Computed values

At the PW91 level, monoclinic Ge1 Hf4 Si3 (P2/m, #10) shows a near-Fermi-level density of states (DOS, window half-width ≈ 0.2 eV) of 0.445 states/eV per atom.
At the PET-OMAD-S+D3(BJ) (machine-learned potential) level, cubic Ag<sub>2</sub>O (-2.4% (001) biaxial strain) shows a total energy per atom referenced to zero strain of -1.696 meV/atom and a ⟨σ<sub>∥</sub>⟩ (tension positive) of 0.516 GPa.
In experiments on Ba2 Bi1 Nb1 O6 (double perovskite, R-3), the band gap is 2.8 eV (film, 300 K, UV-vis-NIR absorption). At the DFT-r2SCAN level, tetragonal Ba2 Bi1 Nb1 O6 (P4/mmm, #123) (at p = 10 GPa) shows a theoretical band gap of 0.00 eV.
At the RPBE level, Mn2NiCuSb2 (R3m) shows a total magnetic moment per atom of 1.44 Bohr magnetons per atom.
At the HSE03 level, K2NiO2 (I4/mmm) shows a total magnetic moment per atom of 0.40 Bohr magnetons per atom.
As measured, Ni (Fm-3m) has a saturation moment per atom of 0.616 μB (near 0 K). According to DFT-r2SCAN, fcc Ni has a total magnetic moment per atom of 0.73 Bohr magnetons per atom.
When unstrained LiTaO3 (R3c) is measured, the smallest direct gap is 4.9 eV (298 K). At the HSE06@PBE level, ferroelectric LiTaO<sub>3</sub> (-1.5% (0001) biaxial strain) shows a theoretical minimum direct band gap of 5.716 eV.
At the DFT-r2SCAN level, orthorhombic Ge3 O8 Si1 (Immm, #71) shows a mean atomic volume of 8.9 Å^3/atom.
According to DFT (LDA), tetragonal Ca1 Ge2 Pd2 (I4/mmm, #139) has a heat of formation of -0.77 eV per atom.
According to DFT (LDA), B2 TiRu (+0.8% (110) biaxial strain) has a near-Fermi-level density of states (DOS, window half-width ≈ 0.2 eV) of 0.276 states/eV per atom and a Fermi velocity averaged over the Fermi surface of 6.570 10⁵ m/s.
At the DFT-PBEsol level, rhombohedral Li2 Nb1 O6 Ta1 (R3, #146) (-2% (0001) biaxial strain) shows a (0001) out-of-plane strain of 1.269 %.
At the PBE+D3(BJ) level, cubic Al3 In1 P4 (P-43m, #215) (under uniaxial strain of +1% in the [001] direction) shows a theoretical minimum direct band gap of 1.701 eV.
According to HSE06@PBE, orthorhombic As1 Cl1 Ga1 Li1 (I2<sub>1</sub>2<sub>1</sub>2<sub>1</sub>, #24) has a theoretical minimum direct band gap of 1.901 eV.
At the LDA+SOC level, GaAlSb2 (C2/m) shows a near-Fermi-level density of states (DOS, window half-width ≈ 0.2 eV) of 0.341 states/eV per atom and a Fermi velocity averaged over the Fermi surface of 9.445 10⁵ m/s.
According to DFT-PBE, hexagonal Au1 Ga1 Hf1 (P-6m2, #187) (+3% (0001) biaxial strain) has a mean atomic volume of 18.9 Å^3/atom.
According to DFT-PBEsol, trigonal Li1 S2 Sb1 (P-3m1, #164) (remark: doubtful) has an ε(0) of 63.3.